ThTaN3 (space group R-3c) by DFT (r2SCAN) -> calculated E_gap 0.97 eV
Li8SnO6 (space group R-3) by hybrid DFT (HSE06) -> calculated E_gap 5.92 eV
Cs2TlAlF6 (space group Fm-3m) by hybrid DFT (HSE06) -> calculated E_gap 6.85 eV
KYMgCl6 (space group P312) by r²SCANh -> calculated E_gap 5.91 eV
ThOCl2 (space group P6_3/mmc) by hybrid DFT (HSE06) -> calculated E_gap 5.05 eV
NaAlF4 (space group Cmcm) by hybrid DFT (HSE06) -> calculated E_gap 8.77 eV
Cs2CuFeBr6 (space group I4/mmm) by r²SCANh -> calculated E_gap 1.10 eV
PbSn2BrF5 (space group Cm) by an optimally tuned hybrid with spin-orbit coupling -> calculated E_gap 4.54 eV
chalcopyrite MgSiAs2 (space group I-42d) by DD-r²SCANH with spin-orbit coupling -> calculated E_gap 1.99 eV; vs experiment: optical gap = 1.83 eV (at an unstated temperature)
Hg2MnTeO6 (space group R-3) by hybrid DFT (HSE06) -> calculated E_gap 0.94 eV
CuScS2 (space group R-3m) by hybrid DFT (HSE06) -> calculated E_gap 1.77 eV; vs experiment: CuScS2 (P3m1): band gap = 2.05 eV (powder, diffuse reflection spectroscopy)
KBa2Nb3O10 (space group Amm2) by hybrid DFT (HSE06) -> calculated E_gap 1.74 eV
NaLi3Si4 (space group Cc) by DFT-PBE -> calculated E_gap 0.00 eV
Mn3FeSb4 (space group P-3m1) by DFT-PBE -> calculated E_gap 0.00 eV
Sr2PbTiO6 (space group P2_1/c) by DFT (r2SCAN) -> calculated E_gap 2.30 eV
LiInTiO4 (space group Imma) by hybrid DFT (HSE06) -> calculated E_gap 4.23 eV
Ni4BeB (space group I422) by DFT (r2SCAN) -> calculated E_gap 0.00 eV
LuOI (space group Pmmn) by GW (G0W0 from r²SCAN) -> calculated E_gap 5.43 eV
CsTl4BrF4 (space group Cmcm) by hybrid DFT (HSE06) -> calculated E_gap 3.89 eV
CsAsF6 (space group F-43m) by DD-r²SCANH with spin-orbit coupling -> calculated E_gap 14.10 eV
MgS (space group Pm-3n) by r²SCANh -> calculated E_gap 4.14 eV
K2PtS2 (space group Immm) by hybrid DFT (HSE06) -> calculated E_gap 2.37 eV
KFeF3 (space group I4/mcm) by DFT (r2SCAN) -> calculated E_gap 1.34 eV
Ag3BO3-II (space group R-3c) by hybrid DFT (HSE06) -> calculated E_gap 2.48 eV